Calculated properties

We ran r²SCAN+U on Cr3Co4Li3O10 [C2] and found that its maximum magnetic moment on an individual atom is 2.61 μB, its magnetization is 1.35 T and its energetic preference for ferromagnetism over the lowest-lying alternative ordering is 3 meV per magnetic atom.

When NiNaO2 [P2/c] is calculated with r²SCAN+U, the maximum magnetic moment on an individual atom is 1.67 μB, the magnetization is 0.00 T and the energetic preference for ferromagnetism over the lowest-lying alternative ordering is -1 meV per magnetic atom. In experiments on NiNaO2 (monoclinic Jahn-Teller distorted layered structure, C2/m), the ordered moment is 1 μB (powder, for Ni, neutron diffraction).